Benchmark for Pb8O5(PO4)2 (C2/m)

Volume
- lab: 16.77 Å³/atom (diffraction)
- calculated, r2SCAN+rVV10: 16.61 Å³/atom